Calculated properties

In2Ge2O7 (Fd-3m) (-2% biaxial strain in the (001) plane) was studied in DFT-LDA, where its calculated minimum direct band gap equals 1.792 eV. As measured, unstrained In2Ge2O7 (C2/m) has a band gap of 4.43 eV.

trigonal LaAl2Pb2 (P-3m1, no. 164) was studied in SevenNet-l3i5 (machine-learned potential), where its stiffness matrix element C44 equals 14.73 GPa, its Hill-averaged Poisson ratio equals 0.355, its speed of sound (longitudinal, polycrystalline) equals 3.113 km/s, its transverse sound velocity vt of the polycrystalline aggregate equals 1.475 km/s and its Debye temperature derived from elastic moduli equals 161.1 K.

Within DFT (PBEsol), monoclinic tungsten trioxide (P21/c, no. 14) (ε_biax = -2.4% in the (100) plane) is found to have a lattice constant a of 7.702 Å, a lattice parameter b of 7.318 Å, a c-axis lattice parameter of 7.511 Å, a mass density of 7.276 g/cc, a mean nearest-neighbor separation of 1.814 Å and a min. O–1NN distance of 1.788 Å. In the lab, WO3 (monoclinic, P21/c) shows a = 7.297, b = 7.528, c = 7.68 Å (powder, P21/n setting, XRD Rietveld refinement, on the paper's own axes). In the lab, unstrained WO3 (monoclinic, P21/c) shows a density of 7.2 g/cm³.

Within PET-MAD-S 1.6+D3(BJ) (machine-learned potential), tetragonal ZnInAlS4 (I-4, no. 82) is found to have a formation energy per atom of -1.09 eV per atom.

Within DFT (PBE), VAg3 (Pm-3m) (+0.5% uniaxial strain along [111]) is found to have a cell volume per atom of 17.7 Å³/atom.

cubic LiPbTiH6 (F-43m, no. 216) was studied in r2SCAN meta-GGA (remark: doubtful), where its spin polarisation near the Fermi level equals 76.06 %.

Within PET-MAD-S 1.6 (machine-learned potential), SrMgBr4 (R-3m) is found to have a formation energy per atom of -1.98 eV per atom.

Within PET-OMat-S (machine-learned potential), trigonal SnSi5C6 (P3m1, no. 156) (ε_biax = -0.8% in the (0001) plane) is found to have a ΔE vs. the undeformed cell of 2.211 meV atom⁻¹ and a direction-averaged in-plane stress σip (positive for tension) of -3.939 GPa.

Within DFT (PBEsol), tetragonal In6P3As2Sb (P-4m2, no. 115) is found to have a formation energy per atom of -0.15 eV per atom.

Within PBE+D3(BJ), AuAlCl4 (C2/m) (at 4 GPa) is found to have a distance from Al to its farthest first-shell neighbor of 2.341 Å and a volume change of -13.93 %.

Within BLYP, orthorhombic CoNiB2 (Amm2, no. 38) (ε_biax = -3% in the (001) plane) is found to have an electronic density of states near the Fermi level (within about 0.2 eV) of 0.477 states/eV per atom and an average Fermi velocity of 3.629 10⁵ m/s.

Within PET-OMAD-S (machine-learned potential), In2B2PSbAs2 (C2) is found to have a cell volume per atom of 20.1 Å³/atom.

Within DFT-LDA, tetragonal Al2AsN (P4/mmm, no. 123) (-1.5% [100] uniaxial strain) (remark: without LO-TO splitting) is found to have a top zone-centre optical mode of 492 1/cm.

orthorhombic Pd2InSb (Pmma, no. 51) was studied in DFT (PBEsol), where its electronic density of states near the Fermi level (within about 0.2 eV) equals 0.457 states/eV per atom.

Within DFT (PBE), cubic ruthenium monosilicide (P213, no. 198) (cell parameters taken from FeSi) is found to have a lowest ω_opt(Γ) (< 0 if imaginary) of 197.6 1/cm.

orthorhombic AuIn2Sn2 (Aea2, no. 41) ((001) in-plane biaxial strain of +4.5%, no out-of-plane cell relaxation) was studied in DFT (PBE) (remark: doubtful), where its electronic density of states near the Fermi level (within about 0.2 eV) equals 0.492 states/eV per atom.